Within DFT-HSE06, the (100) surface of marcasite-type RuSb2 (Pnnm) (9.0 Å film) is found to have a computed band gap of 0.00 eV. Experimentally, bulk RuSb2 (orthorhombic marcasite-type, Pnnm) has a band gap of 0.29 eV (single crystal, electrical resistivity).
In8AsP3Sb4 (P3m1) was studied in DFT-PBEsol, where its formation energy equals -0.08 eV per atom.